| Formula | Space group | Case | Method | Volume [Å³/atom] | measured |
|---|---|---|---|---|---|
| C26H12Br4FeO2S12 | C2/c | -2% biaxial strain in the (001) plane | rVV10 | 14.7 | unstrained C26H12Br4FeO2S12 (C2/c): volume 15.47 Å³/atom (296 K, diffraction) |
| PbSbSe2I | C2/m | - | r²SCAN | 33.4 | - |
| monoclinic ZrO2 | P21/c | - | PBEsol | 11.6 | volume 11.74 Å³/atom (diffraction) |
| CrCu5 | Cm | - | HSE06 | 12.7 | - |
| Ag3AsO3 | R3c | +0.75% biaxial strain in the (0001) plane | LDA | 13.4 | - |
| FePt3Ni12 | P4/mmm | at 8 GPa | MACE-MPA-0 (machine-learned potential) | 11.6 | - |
| Sr2GaTaO6 | I4/m | - | r²SCAN | 12.3 | volume 12.27 Å³/atom (298 K, diffraction) |
| Hf2SnSSe5 | Cm | - | SCAN+rVV10 | 25.4 | - |
| Co4NiCu | P-6 | - | LDA | 10.2 | - |
| ordered Ga0.25Al0.75P0.25As0.75 | P3m1 | - | PET-OMAD-S (machine-learned potential) | 22.2 | - |
| CsCN | Pmmn | - | PBEsol | 30.2 | - |
| PtNb2S4Se2 | C2/m | -1.2% biaxial strain in the (010) plane | r²SCAN+D3(BJ) | 19.7 | - |
| Cd2HgO3 | Imm2 | - | r²SCAN | 17.0 | - |
| MgCdHfO4 | Imma | - | r²SCAN | 12.8 | - |
| Ag2PbTe3 | Cmc21 | - | PBEsol | 33.4 | - |
| ordered Mg0.25Zn0.75S0.75Te0.25 | P3m1 | - | r²SCAN | 22.5 | - |